Simulation summary

Ir4Ni (space group R-3m), -3% biaxial strain in the (0001) plane, other dimensions held by r²SCAN (remark: without LO-TO splitting) => maximum zone-center phonon frequency (no LO-TO splitting) 289 cm-1
CsInS2 (space group R-3m) by GGA-PBEsol => D_calc 4.924 g cm⁻³, average nearest-neighbor distance ⟨dNN⟩ 2.849 Å, lattice parameter a 3.933 Å, cell parameter along the c axis 23.55 Å, average distance from the Cs site to its 6 nearest neighbors 3.397 Å
TiNb2Mo3 (space group Cmm2), +2.4% biaxial strain in the (100) plane by r²SCAN => lattice parameter a 3.135 Å, b 4.650 Å, cell parameter along the c axis 13.99 Å, D_calc 8.492 g cm⁻³, average nearest-neighbor distance ⟨dNN⟩ 2.739 Å, distance from molybdenum to the closest atom in its first coordination shell 2.699 Å
SnSi3CGe3 (space group Amm2) by mBEEF => near-Fermi-level density of states (DOS, window half-width ≈ 0.2 eV) 0.232 states/eV per atom
vanadium(V) fluoride (VF5) (space group Cc) by r2SCAN+D3(BJ) => min. optical phonon freq. at Γ (imag. as negative) 21.47 cm-1
Mg2Hg2Se3Te (space group R3m) by MACE-MPA-0 (machine-learned potential) => atomic volume 31 Å³ per atom
ScAgPtZn (space group F-43m) by PET-OMat-S (machine-learned potential) => bulk modulus K 114 GPa
copper monoxide (CuO) (space group P42/mmc) by BLYP => near-Fermi-level density of states (DOS, window half-width ≈ 0.2 eV) 0.571 states/eV per atom, mean Fermi velocity ⟨vF⟩ 2.860 10⁵ m/s
K2Ag2ThS4 (space group C2/m) by r²SCAN (remark: without LO-TO splitting) => maximum zone-center phonon frequency (no LO-TO splitting) 284 cm-1
L12 Fe3Al (space group Pm-3m) by GGA-PBEsol => near-Fermi-level density of states (DOS, window half-width ≈ 0.4 eV) 0.726 states/eV per atom, spin polarization near the Fermi level -21.42 %, maximum zone-centre phonon frequency ω_max of the modelled cell 376.0 cm-1, max. atomic spin moment ms 2.320 μB; vs lab value: Fe3Al (bcc, CsCl superlattice): ordered moment 2.14 μB (for Fe, Fe II site)
lithium gallium diselenide (LiGaSe2) (space group I-42d) by GGA-PBEsol => atomic volume 23 Å³ per atom; vs lab value: LiGaSe2 (Pna21): volume 22.98 Å³/atom (diffraction)
wurtzite InP (space group P63mc), +1% uniaxial strain along [1-100] by rMGGAC (remark: doubtful: the run may have ended in a false, metastable or unconverged electronic or spin state) => theoretical min. direct gap 1.931 eV; vs lab value: InP (P63mc): band gap 1.42 eV (nanostructure, 300 K, photoluminescence)
Ba4SbTe2I (space group I4/mmm) by MS1 => enthalpy of formation -1.7 eV per atom
VMo (space group P4/nmm) by revTPSS => atomic volume 14 Å³ per atom
Ge4AsP3 (space group I4mm), at 9 GPa by HSE06 => near-Fermi-level density of states (DOS, window half-width ≈ 0.2 eV) 0.199 states/eV per atom
LiBiSSe (space group R3m) by r²SCAN => me* 0.25 m_e